{"compound": "KSbSe₂", "space_group": "P-1, No. 2", "method": "revPBE", "atomic volume [Å3/atom]": 37.6, "lab value": "volume 30.48 Å³/atom (diffraction)"}
{"compound": "LaRhO3", "space_group": "Pnma", "method": "rVV10", "atomic volume [Å3/atom]": 13.1, "lab value": "volume 12.43 Å³/atom (294 K, diffraction)"}
{"compound": "B2 TiFe", "method": "r2SCAN+D4", "atomic volume [Å3/atom]": 12.6, "lab value": "volume 13.18 Å³/atom (diffraction)"}
{"compound": "chalcopyrite silver aluminum sulfide", "method": "PBE+D3", "atomic volume [Å3/atom]": 20.8, "lab value": "volume 20.80 Å³/atom (diffraction)"}
{"compound": "chalcopyrite CdGeP2", "space_group": "I-42d", "method": "r2SCAN-L", "atomic volume [Å3/atom]": 22.6, "lab value": "volume 22.15 Å³/atom (diffraction)"}
{"compound": "calciotantite (CaTa₄O₁₁)", "method": "revPBE", "atomic volume [Å3/atom]": 13.4, "lab value": "volume 12.81 Å³/atom (diffraction)"}
{"compound": "wurtzite-derived Zn₂PN₃", "method": "GGA-PBEsol", "atomic volume [Å3/atom]": 10.4}
{"compound": "B2 ruthenium aluminide", "method": "PET-OMATPES (a learned potential that was trained on r2SCAN), at its own relaxed structure and not DFT's", "atomic volume [Å3/atom]": 13.3, "lab value": "volume 13.39 Å³/atom (diffraction)"}
{"compound": "fluorite-type AuIn₂", "method": "r2SCAN+rVV10", "atomic volume [Å3/atom]": 23.2, "lab value": "volume 22.91 Å³/atom (diffraction)"}
{"compound": "LuNiSi₃", "space_group": "Cmmm, No. 65", "method": "rVV10", "atomic volume [Å3/atom]": 16.1}
{"compound": "Li₂In₂SiS₆", "space_group": "Cc, No. 9", "method": "vdW-DF3-opt2", "atomic volume [Å3/atom]": 21.7, "lab value": "volume 21.87 Å³/atom (296 K, diffraction)"}
{"compound": "CeRh₃", "space_group": "Pm-3m, No. 221", "method": "BLYP", "atomic volume [Å3/atom]": 17.8, "lab value": "volume 16.28 Å³/atom (diffraction)"}
{"compound": "CsErZnTe3", "space_group": "Cmcm", "method": "vdW-DF-cx", "atomic volume [Å3/atom]": 34.5, "lab value": "volume 35.01 Å³/atom (153 K, diffraction)"}
{"compound": "Ba2ZrS4", "space_group": "I4/mmm", "method": "GGA-PBE", "atomic volume [Å3/atom]": 28.2}
{"compound": "CsCl-type YIr", "method": "r²SCAN", "atomic volume [Å3/atom]": 19.9, "lab value": "volume 19.65 Å³/atom (diffraction)"}
{"compound": "K2Si2O5", "space_group": "Cc", "method": "GGA-PBE", "atomic volume [Å3/atom]": 16.1, "lab value": "volume 15.15 Å³/atom (150 K, diffraction)"}
{"compound": "Nd₃Ga₃Ge₂O₁₀S₃", "space_group": "P-62c, No. 190", "method": "GGA-PBE", "atomic volume [Å3/atom]": 15.8}
{"compound": "TlBiS₂ (thallium bismuth sulfide)", "space_group": "R-3m, No. 166", "method": "PBE+D3", "atomic volume [Å3/atom]": 26.7, "lab value": "volume 26.59 Å³/atom (295 K, diffraction)"}
{"compound": "Ba₂CoWO₆", "space_group": "Fm-3m, No. 225", "method": "PBE0", "atomic volume [Å3/atom]": 13.3, "lab value": "volume 13.33 Å³/atom (diffraction)"}
{"compound": "L12 YPt₃", "space_group": "Pm-3m, No. 221", "method": "GGA-PBEsol", "atomic volume [Å3/atom]": 16.8, "lab value": "volume 16.93 Å³/atom (diffraction)"}
{"compound": "gadolinium aluminate perovskite", "space_group": "Pnma, No. 62", "method": "r2SCAN0", "atomic volume [Å3/atom]": 10.2, "lab value": "volume 10.38 Å³/atom (295 K, diffraction)"}
{"compound": "rock salt cesium fluoride", "method": "GGA-PBEsol", "atomic volume [Å3/atom]": 26.4, "lab value": "volume 27.11 Å³/atom (diffraction)"}
{"compound": "ε-FeSi", "space_group": "P213", "method": "GGA-PBEsol", "atomic volume [Å3/atom]": 10.7}
{"compound": "eta-TiNi₃", "method": "MACE-MPA-0 (a learned potential that was trained on PBE), at its own relaxed structure and not DFT's", "atomic volume [Å3/atom]": 11.8, "lab value": "volume 11.67 Å³/atom (diffraction)"}